Within GGA-PBEsol, a (010) slab of TaMo3N4 (space group C2/m) (7.2 Å film) is found to have an electron work function of 4.06 eV.
Within GGA-PBEsol, NaPb (space group P4/mmm) is found to have a mean atomic volume of 27.4 Å3/atom. As measured, NaPb (I41/acd) has a volume of 31.04 Å³/atom (diffraction).
Within HSE06@PBE, RuGeS (space group Pmn2_1) is found to have a calculated largest energy gap near the Fermi level of 1.254 eV and a calculated E_LUMO − E_HOMO of 1.254 eV.
A (001) slab of TaW2 (space group Fmmm) (13.5 Å film) was studied in GGA-PBE, where its surface energy per unit area equals 3.37 J m⁻².
B2 RuAl (space group Pm-3m) was studied in revTPSS, where its mean atomic volume equals 13.2 Å3/atom. In the lab, RuAl (Pm-3m) shows a volume of 13.39 Å³/atom (diffraction).
Within GGA-PBE, a (100) slab of BiTaTe4 (space group Pmn2_1) (5.8 Å film) is found to have a calculated electronic band gap of 0.31 eV.
Within SCAN, aluminum replacing silicon (Al_Si) (next to 6 Co, 1 Ni and 6 Si) in Co3NiSi4 (space group R3) (12.5% Al) is found to have a DOS within ~0.4 eV of E_F of 0.277 states/eV per atom.
Within GGA-PBE, a (11-20) slab of Cd2ZnS3 (space group P3m1) (4.1 Å film) is found to have a surface energy per unit area of 0.26 J m⁻².
NiRuSi4 (space group P4/mmm) was studied in RPBE (remark: doubtful: the cell and its end members may not have kept one structure), where its alloy formation enthalpy from the Fm-3m parent compounds NiSi2 and RuSi2 equals -53.94 meV atom⁻¹.
A (11-20) slab of NaMoSO (space group R3m) (6.1 Å film) was studied in r2SCAN+rVV10 (remark: doubtful: it includes the strain energy of another functional's geometry), where its surface energy per unit area equals 0.45 J m⁻².
Vanadium replacing tantalum in a sheet of TaWSe4 (1 in 6) was studied in GGA-PBE, where its energy of substitution equals 0.38 eV.
A (10-10) slab of Ti4Al2CN (space group P-3m1) (7.8 Å film) was studied in PET-OMat-S (machine-learned potential), where its surface energy per unit area equals 2.37 J m⁻².
Within GGA-PBEsol, KTlTiF6 (space group P3m1) is found to have a longitudinal sound velocity v_l (polycrystalline) of 2.999 km s⁻¹, a transverse sound velocity v_t of the polycrystalline aggregate of 1.468 km s⁻¹ and a Debye temperature from elastic constants of 197.3 K.
Within PBE0@PBE, a 2D form of BiSb3Se3Te3 (space group Cm) (2 layers) is found to have a calculated minimum direct energy gap of 1.206 eV.
The (100) surface of stishovite (SiO2) (space group P42/mnm) (6.3 Å film) was studied in HSEsol, where its ionization potential (IP) equals 10.09 eV. In experiments on SiO2 (amorphous), the ionisation energy is 9.4 eV.
InGaAsP (space group Pmc21) was studied in PBE+D3, where its alloy formation enthalpy from the Pmc21 parent compounds InGaP2 and InGaAs2 equals -3.637 meV atom⁻¹.
A (100) slab of MnFe6 (space group C2/m) (8.9 Å film) was studied in GGA-PBEsol, where its DOS within ~0.2 eV of E_F equals 1.097 states/eV per atom, its spin polarization ratio near the Fermi energy equals 8.41 % and its maximum site-projected spin moment equals 2.927 Bohr magnetons.
Within HSE, hexagonal gadolinium chloride is found to have a total magnetic moment per atom of 1.75 μB/atom. In experiments on GdCl3 (P63/m), the saturation moment per atom is 1.75 μB.
ordered Mg0.75Zn0.25O (space group Pm-3m) was studied in revTPSS, where its calculated largest energy gap near the Fermi level equals 2.152 eV and its calculated E_LUMO − E_HOMO equals 2.152 eV.
A (11-20) slab of CuPt-ordered In0.5Ga0.5Sb (6.7 Å film) was studied in LDA (remark: doubtful: it includes the strain energy of another functional's geometry), where its surface energy per unit area equals 0.57 J m⁻².
Within r²SCAN, Ti2CN (space group Cmmm) is found to have a unit-cell parameter a of 6.069 Å, a cell parameter along the b axis of 12.14 Å and a c of 4.269 Å.
Within GGA-PBE, the (10-10) surface of wurtzite CuCl (space group P63mc) (13.3 Å film) is found to have a surface energy per unit area of -0.13 J m⁻².
Within MS2, a neutral selenium-on-tin antisite (Se_Sn) in ZrSnS3Se (space group P3m1) (24-atom cell, from the pure elements) (remark: doubtful: it includes the strain energy of another functional's geometry) is found to have an E_form of 2.20 eV.
A (10-10) slab of delta-Al3Ni2 (7.0 Å film) was studied in GGA-PBE, where its surface energy per unit area equals 2.13 J m⁻².
Within rev-vdW-DF2, ordered MoS0.75TeSe0.25 (space group Pm) is found to have a D_calc of 6.712 g/cm^3, a ⟨d_NN⟩ of 2.529 Å, a unit-cell parameter a of 5.813 Å, a cell parameter along the b axis of 3.367 Å, a c of 13.52 Å and a conventional unit-cell parameter β of 91.11 degrees.
Within HSE06@PBE, Sn2GeSe6 (space group P-31m) is found to have a calculated electronic band gap of 0.74 eV.
The (001) surface of Li4RhH4 (space group I4/m) (6.1 Å film) was studied in GGA-PBEsol, where its DOS within ~0.2 eV of E_F equals 0.181 states/eV per atom.
A neutral nickel monovacancy (V_Ni) (9-fold site) in Ni2Al5 (space group P6_3/mmc) (28-atom cell, Al-rich) was studied in PET-OMat-S (machine-learned potential), where its E_form equals 0.44 eV.
ordered Ge0.1Si0.9 (space group Cm) was studied in TPSS, where its calculated largest energy gap near the Fermi level equals 0.581 eV and its calculated E_LUMO − E_HOMO equals 0.581 eV.
Within r²SCAN, a (100) slab of ordered AgIn0.5Ga0.5Se2 (space group I-4) (12.0 Å film) is found to have a surface energy per unit area of 0.61 J m⁻².
Within PET-OMAD-S (machine-learned potential), a (100) slab of Zr3Ta2C5 (space group R-3m) (11.2 Å film) is found to have a surface energy per unit area of 4.34 J m⁻².
ordered Ba1.5Sr0.5Bi (space group Immm) was studied in GGA-PBEsol, where its DOS within ~0.2 eV of E_F equals 0.442 states/eV per atom, its Voigt–Reuss–Hill shear modulus equals 15.20 GPa and its Young's modulus (Voigt–Reuss–Hill average) equals 38.66 GPa.